Calculated properties

InAlP2 (P-4m2) (at 2 GPa) was studied in r2SCAN, where its atomic volume equals 22.4 Å^3/atom.
Within PBEsol, CuTa2W5 (Pm) is found to have an atomic volume of 15.7 Å^3/atom.
LaCuO3 (R-3c, rhombohedral) was studied in AM05, where its atomic volume equals 11.4 Å^3/atom. In experiments on it, the volume is 11.54 Å³/atom (diffraction).
Within HISS+SOC, TaPt2Ni (I4/mmm, tetragonal) is found to have an atomic volume of 14.2 Å^3/atom.